Sr₆As₂PAt₃ (space group C2/m, No. 12)
functional: PET-MAD-S 1.6 (machine-learned potential)
volume: 37.6 Å³/atom

La2Ru2GeSi (space group P4mm)
functional: HSE06
volume: 21.8 Å³/atom

Ti₆Nb₃Fe₂Co (space group Cmmm, No. 65)
functional: PET-OMat-S (machine-learned potential)
volume: 15.4 Å³/atom

Na₂CaMgBr₆ (space group R3, No. 146)
functional: r²SCAN
volume: 28.9 Å³/atom

MgYNi₂Si₂ (space group P3̄m1, No. 164)
functional: r²SCAN
volume: 15.6 Å³/atom

Cd₅Hg₇S₁₀Se₂ (space group Pm, No. 6)
functional: PBEsol
volume: 25.8 Å³/atom

Pt₉Li₂Ag (space group P3̄m1, No. 164)
functional: MACE-MPA-0 (machine-learned potential)
volume: 15.0 Å³/atom

AlOCl (space group Pca2₁, No. 29)
functional: r2SCAN+D3(BJ)
volume: 18.4 Å³/atom
observed: AlOCl (Pmmn): volume = 16.71 Å³/atom (diffraction)